Computed values

Formula; Symmetry; Case; Functional; Remark; Calculated energy band gap [eV]; expt.
alpha-GeSe; Pnma; sheet, 1 layer; PW91; -; 1.15; GeSe (Pnma): band gap 1.26 eV (nanostructure, 4 layers, diffuse reflectance)
HfZrS2Se2; Cm; sheet, 1 layer; HSE06@PBE; -; 1.45; -
FeTi; Pm-3m; (110) surface plane, film thickness 8.2 Å; r²SCAN+rVV10; -; 0.00; bulk FeTi (CsCl type, Pm-3m): band gap 0 eV (a metal, no gap)
zinc-blende magnesium telluride; -; (110) surface plane, film thickness 20.7 Å; HSE06; -; 3.19; bulk MgTe (zincblende, F-43m): band gap 3.4 eV (direct, low temperature)
KInTe2; I4/mcm; -; SCAN; -; 1.25; -
ordered ZrGe0.5Si0.5O4; I-4; -; B3LYP; -; 6.24; -
rock-salt InN; Fm-3m; -; MS2; doubtful: the gap is so narrow that the bands may be crossed or inverted; 0.04; InN (P63mc): band gap 0.69 eV
SnSSe; P2_1/m; two-dimensional (2D) nanosheet, 1L; r²SCAN+D3(BJ); -; 1.30; SnSSe (alloy, P-3m1): band gap 1.59 eV (nanostructure, diffuse reflectance)
BeMg3O4; Cm; -; HSE06@PBE; -; 5.38; -
Ru2Ti; I4_1/amd; (001) surface plane, film thickness 11.7 Å; PBEsol; -; 0.00; -
β-cobalt; -; (110) surface plane, film thickness 12.2 Å; PBEsol; doubtful; 0.00; bulk Co (A1, Fm-3m): band gap 0 eV (metallic, no gap)
Al2PSb; C2; -; PBE0@PBE; -; 1.82; -
wurtzite mercury sulfide; -; (10-10) surface plane, film thickness 14.4 Å; r2SCAN; -; 0.54; bulk HgS (red HgS, P3121): band gap 2.1 eV
LiIr; P-6m2; (11-20) surface, 4.0 Å film; PBEsol; -; 0.00; -
GeSiN2O; P21; -; LDA; -; 3.98; -
PtS; P42/mmc; (101) surface, 12.1 Å film; HSE06@PBE; -; 1.36; bulk PtS (P42/mmc): optical gap 0.8 eV (298 K)